beta-Mg2P2O7: theory against experiment

Volume. Experiment gives 10.69 Å³/atom (diffraction). Calculations give 10.52 Å³/atom with LDA, 10.95 Å³/atom with PBE+D3(BJ), 10.7 Å³/atom with HSE06, 10.57 Å³/atom with r2SCAN+rVV10, 10.77 Å³/atom with optB88-vdW+U, 10.56 Å³/atom with HISS, 10.73 Å³/atom with MACE-MPA-0+D3(BJ) (machine-learned potential), 11.05 Å³/atom with PBE, 10.68 Å³/atom with PBEsol, 11 Å³/atom with SevenNet-0 (machine-learned potential), 10.64 Å³/atom with LAK, 10.45 Å³/atom with SCAN+rVV10, 11.02 Å³/atom with PET-OMat-S (machine-learned potential) and 10.61 Å³/atom with r2SCAN.